Within r2SCAN with HSE06 band edges, a substitutional cerium impurity at the yttrium site in Mo₃O₁₂Y₂ [Pba2, no. 32] (Wyckoff 4c, x = 0.01, y = 0.19, z = 0, in the chemical potential limit that most favors the defect) is found to have an energy of defect formation with the Fermi level at the gap centre of -0.02 eV.
Within HSE, the (010) surface of Sr4Hf3SnO12 [P-1] (ending in 2 O over Sr2HfSnO2, from the bulk band edges) is found to have an E_vac − E_CBM of 1.50 eV.
Ba2Sc2(B2O5)(BO3)2 [C2/c] was studied in r²SCAN, where its formation energy from the elements equals -3.16 eV/atom.
Within r2SCAN with HSE06 band edges, a substitutional hydrogen impurity at the nitrogen site in alpha-N₄Si₃ (Wyckoff site 2a, (x, y, z) = (0, 0, 0.29), atomic chemical potentials minimizing the defect formation energy) (remark: further charges may be stable) is found to have an energy of formation for net charge +2 with the electron chemical potential at the VBM of 0.38 eV, an energy of formation for net charge +1 with the electron chemical potential at the VBM of 2.10 eV, an energy of formation for net charge 0 with the electron chemical potential at the VBM of 3.81 eV, an energy of formation for net charge -1 with the electron chemical potential at the VBM of 8.06 eV and an energy of formation for net charge -2 with the electron chemical potential at the VBM of 12.37 eV.
Within HSE, a substitutional iron impurity at the aluminum site in AlN is found to have a net spin moment at charge +1 of 4 Bohr magnetons, a net spin moment at charge 0 of 5 Bohr magnetons and a net spin moment at charge -1 of 4 Bohr magnetons.
The (010) surface of P2Te2O9 [Cc] (ending in O over Te, from the bulk band edges) was studied in r²SCAN, where its valence band maximum below the vacuum level equals 8.38 eV.
BiBrO [P4/nmm, no. 129] was studied in HSE, where its calculated band gap of the monolayer equals 3.38 eV.
paramontroseite O₂V [Pnma, no. 62] was studied in r²SCAN, where its atomic volume equals 10.6 Å³/atom. When O2V (Pnma) is measured, the volume is 11.21 Å³/atom (diffraction).
The complex formed by a substitutional titanium impurity at the hafnium site and a substitutional aluminum impurity at the hafnium site in o-HfO₂ [Pca2₁, no. 29] was studied in HSE (remark: Al_Hf–Ti_Hf(-8) may not be converged; some electrons of Al_Hf–Ti_Hf(-8) may be the host's own), where its complex binding energy (energy cost of separating the pair) for Fermi energy at the conduction band edge equals 0.31 eV.
Within r2SCAN+rVV10, a (101)-oriented surface of Cl₄K₂Mg [I4/mmm, no. 139] (outermost layer half a layer of Cl, subsurface K) is found to have an E_surf of 0.34 J m⁻².
A (111)-oriented surface of Ca₅O₆Sr [C2/m, no. 12] (outermost layer SrCaO₂, subsurface Ca₂O₂, from the bulk band edges) was studied in HSE, where its E_vac − E_CBM equals -0.60 eV.
A (010)-oriented surface of orthorhombic GeN₂Zn [Pna2₁, no. 33] (outermost layer N, subsurface ZnGe, from the bulk band edges) was studied in HSE, where its E_vac − E_CBM equals 3.55 eV.